Crystal; Space group; System; Functional; Remark; Result; expt.
In2PAs; P3m1; P3m1 order with 12% unlike pairs; PBEsol; -; total energy with respect to the P3m1 configuration with 25% unlike-atom pairs -0.154 meV/atom; -
tetragonal TaMoCuAl₅; P4/mmm; biaxially strained by -2% in the (001) plane; optB88-vdW; -; density of states within about 0.2 eV of the Fermi energy 0.335 states/eV per atom; -
Hf3P2S3; P-62m; -; PBEsol; -; density of states within about 0.2 eV of the Fermi energy 0.153 states/eV per atom; -
IrPtSi2; P21/m; -0.75% biaxial strain in the (001) plane; PET-OMAD-S (machine-learned potential); -; atomic volume 14.4 Å³ per atom; -
wurtzite ZnO; P63mc; +1% uniaxial strain along [11-20], other dimensions held; PBEsol; -; calculated VBM–CBM gap 0.66 eV; unstrained ZnO (P63mc): band gap = 3.37 eV (powder, 10 K, photoluminescence)
monoclinic BaNi₂As₂; C2/m; biaxially strained by -1.2% in the (001) plane; PBE; -; density of states within about 0.2 eV of the Fermi energy 0.693 states/eV per atom; -
orthorhombic PdNiGe₂; Pmc2₁; -; LDA; -; density of states within about 0.2 eV of the Fermi energy 0.251 states/eV per atom; -
rhombohedral Mn₂ZrGeO₆; R3; -; MACE-MPA-0 (machine-learned potential); -; "modulus of rigidity (Hill average) 68.53 GPa; E_Hill 180.9 GPa; C11 302.4 GPa; C12 148.6 GPa; C13 115.0 GPa; C33 196.9 GPa"; -
monoclinic Cd₅ZnSSe₅; Pm; -; RPBE; -; calculated VBM–CBM gap 0.70 eV; -
hexagonal LiO; P-62m; -; PBE; -; "frequency of the lowest Γ-point optical mode (negative values denote imaginary frequencies) 86.27 1/cm; orientationally averaged electronic relative permittivity ε_r,∞ 2.870; orientationally averaged refractive index in the long-wavelength limit 1.694; n_e − n_o 0.303"; -
cubic MgO; F-43m; -; PBE; doubtful: it includes the strain energy of another functional's geometry; total energy with respect to the NaCl-type structure 101.9 meV/atom; -
ReW₂S₃Se₃; -; atomically thin sheet; rVV10; doubtful; work function Φ 4.23 eV; -
tetragonal LiMg₆GaO₈; P4/mmm; +2% axial strain in the [110] direction; PBE; without LO-TO splitting; highest optical phonon frequency at Γ 646 1/cm; -
orthorhombic AlB₃N₃Sb; Pmm2; -; PBE+D3(BJ); -; "unit-cell edge length a 2.627 Å; b lattice parameter 6.698 Å; unit-cell parameter c 8.240 Å; ρ_calc 2.556 g/cm^3; mean NN distance 1.553 Å"; -
cotunnite-type SrH₂; Pnma; -; HSE06@PBE; -; calculated VBM–CBM gap 4.11 eV; -
tetragonal La₂ScAlSe₆; P4/mmm; -; r2SCAN; -; electron effective mass m* 0.38 m₀; -
trigonal Ag₃Bi₂; P-3m1; -; PET-OMAD-S (machine-learned potential); -; "modulus of rigidity (Hill average) 7.12 GPa; E_Hill 20.68 GPa; C11 87.28 GPa; C12 72.10 GPa; C13 56.60 GPa; C33 95.54 GPa"; -
antiperovskite Ca₃SnO; -; shear strain of +6.75% between the [001] and [110] directions; r2SCAN; -; "strain energy per atom 17.77 meV/atom; shear stress σ_s 3.745 GPa"; -
tetragonal MgPd₂Sn₂; P4/nmm; -; PBEsol; doubtful; density of states within about 0.2 eV of the Fermi energy 0.411 states/eV per atom; -
tetragonal Pb₂TiSnO₆; I4/mmm; -; PBEsol; -; calculated VBM–CBM gap 2.55 eV; -
PbGePBr; Pmn21; -2% biaxial strain in the (010) plane; rev-vdW-DF2; -; atomic volume 25.0 Å³ per atom; -
W4MoN5; Cm; -; PBE; -; atomic volume 10.4 Å³ per atom; -
orthorhombic CuGaAsBr; I2₁2₁2₁; -1.5% axial strain in the [100] direction; PBE; -; atomic volume 24.8 Å³ per atom; -
rhombohedral Co₂Ni₃Si₁₀; R-3m; +1% axial strain in the [0001] direction; LDA; -; density of states within about 0.4 eV of the Fermi energy 0.184 states/eV per atom; -